crystal & symmetry & case & method & computed band gap [eV] & measured \\
\hline
ordered Cd$_{0.5}$Zn$_{0.5}$S & #156 & P3m1 ordered phase, 38% dissimilar pairs & HSE06@PBE & 2.4 & - \\
Cr$_{3}$NiBi$_{4}$ & #164 & - & PBEsol & 0.0 & - \\
Li2CdSiO4 & C2221 & +0.5% uniaxial strain along [001] & PBE & 2.9 & - \\
ThSbTe & P4/nmm & - & LDA & 0.0 & - \\
Ag2PdP2O7 & C2/c & -1% biaxial strain in the (010) plane & HSE06@PBE & 3.1 & - \\
Na2KS3 & Amm2 & +2.25% uniaxial strain along [100] & vdW-DF-cx & 1.1 & - \\
InGa$_{3}$Se$_{3}$S & #156 & under biaxial strain of -2.4% in the (0001) plane & HSE06@PBE & 2.0 & - \\
MgZn2O3 & P3m1 & -3% biaxial strain in the (10-10) plane & PBEsol & 1.1 & MgZn2O3 (alloy, P63mc): band gap 3.99 eV (film, optical transmission) \\
hexagonal lithium phosphide & - & - & GLLB-SC & 1.9 & - \\
ordered Al$_{2}$S$_{1.5}$Se$_{1.5}$ & #10 & +1.5% strain along [100], no Poisson relaxation & HSE06@PBE & 1.2 & - \\
selenium monosulfide (SeS) & #5 & C2 ordered phase, 100% dissimilar pairs & PBEsol+D3 & 0.5 & - \\
K$_{5}$AgSe$_{3}$ & #189 & - & PBE+D3(BJ) & 1.2 & - \\